DFT results

compound & space group & system & method & remark & result & experiment \\
\hline
tetragonal HfCoPdIn & P4/nmm & - & PBEsol & - & magneto-crystalline anisotropy energy per atom (positive values indicate an easy axis) 0.030 meV per atom; magnetocrystalline anisotropy constant K (K > 0 for an easy axis) 0.299 MJ/m³; orbital magnetic moment of the most magnetic element 0.059 Bohr magnetons; relative energy vs. F-43m ordering -57.71 meV per atom & - \\
tetragonal MgV$_{2}$O$_{4}$ & I4$_{1}$/amd & under 5 GPa & PBEsol & - & V/N 10 Å^3/atom & MgV2O4 (Fd-3m) at ambient pressure: volume 10.66 Å³/atom (diffraction) \\
rhombohedral antimony trisulfide (Sb$_{2}$S$_{3}$) & R-3c & - & r²SCAN & - & calculated E$_{gap}$ 1.2 eV & Sb2S3 (antimonite, Pnma): band gap 1.7 eV \\
Hf2SSe3 & P3m1 & -2% biaxial strain in the (0001) plane & r²SCAN+D3(BJ) & - & length of lattice vector a 3.639 angstrom; length of lattice vector c 12.34 angstrom; mass density 7.345 g/cm3; average nearest-neighbour interatomic distance 2.604 angstrom; minimum first-shell distance around S 2.526 angstrom; maximum distance from S to its first-shell neighbors 2.526 angstrom & - \\
V3GaO8 & Cm & no spin & GAM & doubtful: it includes the strain energy of another functional's geometry & energy difference E − E$_{FM}$ (reference initialized as FM) 131.4 meV per V atom & - \\
Zr3Ni4Ge2Si2 & Immm & - & PBEsol & without LO-TO splitting & highest phonon wavenumber at q = 0 (without LO–TO splitting) 405 1/cm & - \\
Ru2RhNi2Pt5 & R-3m & - & r²SCAN & - & mean density of states in a window of roughly ±0.2 eV centred on E$_{F}$ 1.452 states/eV per atom & - \\
rhombohedral cadmium hexafluorozirconate (CdZrF$_{6}$) & R-3 & - & HSE06 & - & calculated E$_{gap}$ 8.2 eV & - \\
chalcopyrite CdSnAs2 & I-42d & -0.75% biaxial strain in the (110) plane & mTASK & - & median optical transition energy E$_{med}$ 4.005 eV & - \\
hexagonal CeNiCd & P-62m & - & SevenNet-l3i5 (machine-learned potential) & - & formation energy -0.3 eV atom⁻¹ & - \\
monoclinic C$_{2}$H$_{8}$FN$_{4}$O$_{4}$P & Cc & -1.5% uniaxial deformation along [001] & r²SCAN+rVV10 & doubtful & electron band mass 3.27 m_0 & - \\
tetragonal MnNiAl$_{2}$ & P4/mmm & - & MS0 & - & net spin moment 0.6 μB/atom & Ni0.5Mn0.5Al (alloy, Pm-3m): saturation moment per atom 0.385 μB (4 K, vibrating sample magnetometry) \\
cubic Mn$_{4}$Ir$_{3}$PtSn$_{4}$ & P-43m & magnetic configuration: parallel & HSE06 & - & net spin moment 1.4 μB/atom & - \\
monoclinic silicon disulfide (SiS$_{2}$) & C2/c & - & HSE06 & - & formation energy -0.5 eV atom⁻¹ & SiS2 (Ibam): formation enthalpy -250.6 kJ/mol (298 K) \\
tetragonal In$_{3}$B$_{2}$Sb$_{5}$ & I-4m2 & - & LDA & - & mean density of states in a window of roughly ±0.2 eV centred on E$_{F}$ 0.114 states/eV per atom & - \\
tetragonal Sr$_{2}$CrTaO$_{6}$ & P4/mbm & - & LAK & not the ground state; doubtful: it includes the strain energy of another functional's geometry & relative energy vs. I4/m ordering 33.07 meV per atom & - \\